## (BF3)(PF3) (P213), (110) surface
r2SCAN+rVV10 results
surface energy: 0.03 J/m²

## hexagonal InLiSi (No. 186)
HSE06 hybrid DFT results
calculated band gap: 0.44 eV

## orthorhombic diindium triselenide (In₂Se₃) (No. 36)
r2SCAN+rVV10 results
formation energy: -0.67 eV per atom
lab value: In2Se3 (phase not stated): formation enthalpy = -326.4 kJ/mol (298.15 K)

## HfNb2Cu (P42/mmc)
r2SCAN meta-GGA results
shear modulus: 68 GPa
Young's modulus: 179 GPa

## 1T-lithium titanium disulfide
r2SCAN meta-GGA results
remark: the magnetic order is undecided
largest atomic moment: 0.67 μB
magnetisation: 0.16 T
size of the spin polarisation at Fermi level: 37 %
lead of parallel spins over the best other order: 2 meV per magnetic atom

## tetragonal Cr₃Cs₄Fe₂Ga₃O₁₆ (No. 81)
r2SCAN+U results
density: 3.86 g/cm³
energy above competing phases: 166 meV/atom

## cubic Ca₆N₂PbSe(211) surface (No. 225)
r2SCAN meta-GGA results
surface energy: 0.97 J/m²

## alpha-tin monoselenide
HSE06 hybrid DFT results
volume: 27.4 Å³ per atom
lab value: SnSe (Fm-3m): volume = 27.27 Å³/atom (diffraction)

## Cs2Co2PtTe6 (P21/c)
r2SCAN meta-GGA results
volume: 32.3 Å³ per atom

## monoclinic AgGeSbSe₃(011) surface (No. 14)
r2SCAN meta-GGA results
surface energy: 0.21 J/m²

## trigonal Cs₂FH₂O₆P₂Sc (No. 164)
r2SCAN meta-GGA results
volume: 17.4 Å³ per atom

## rhombohedral Cu₃FeO₁₂Ta₃ (No. 148)
r2SCAN+U results
formation energy: -2.24 eV per atom

## trigonal Ga₂Ni₃Zn (No. 164)
r2SCAN meta-GGA results
shear modulus: 46.3 GPa
Young's modulus: 128 GPa

## monoclinic Cd₂Co₂In₃Sc₄(001) surface (No. 10)
r2SCAN meta-GGA results
surface energy: 1.02 J/m²

## ZnIn2SnN4 (Pmn21), (210) surface
r2SCAN+rVV10 results
surface energy: 1.69 J/m²

## PbHfSe3 (Pnma)
r2SCAN+rVV10 results
shear modulus: 20 GPa
Young's modulus: 50 GPa

## monoclinic Al₂Cd₂Te₅ (No. 5)
r2SCAN+rVV10 with the gap of HSE06, with independent particles results
highest principal long-wave refractive index: 2.74
energy of the single oscillator that stands for its dispersion: 4.6 eV

## tetragonal potassium metagallate (KGaO₂) (No. 122)
r2SCAN meta-GGA results
volume: 15.1 Å³ per atom
lab value: KGaO2 (Pbca): volume = 15.07 Å³/atom (diffraction)

## trigonal Be₃Ni₂Si (No. 156)
r2SCAN meta-GGA results
formation energy: -0.33 eV per atom

## Ag2V2Te3 (P63/mmc), temperature: 300
Boltzmann equation in r2SCAN results
mean width of the phonons, as a share of their frequency, in r2SCAN at 300 K: 7.8 %
share of the lattice thermal conductivity that is tunnelling between modes in r2SCAN at 300 K: 24 %

## rhombohedral Al₄LiPd₂ (No. 160)
r2SCAN meta-GGA results
ratio of the second-greatest to the greatest of the three principal plasma energies: 1
share of sunlight that a flat surface absorbs: 33 %
transmittance of daylight through a film 10 nm thick: 31 %
plasmonic quality −ε1/ε2 at 800 nm: 0.99
reflectance at 800 nm: 69 %
contrast of the reflectance between polarisations at 800 nm: 9 points

## cubic DyGa₂Sn₁₄(311) surface (No. 216)
r2SCAN meta-GGA results
surface energy: 0.61 J/m²

## cubic Fe₄MnSc (No. 216)
r2SCAN meta-GGA results
magnetic moment: 2.16 μB per atom

## orthorhombic silver(I) thiocyanate(011) surface
r2SCAN meta-GGA results
surface energy: 0.10 J/m²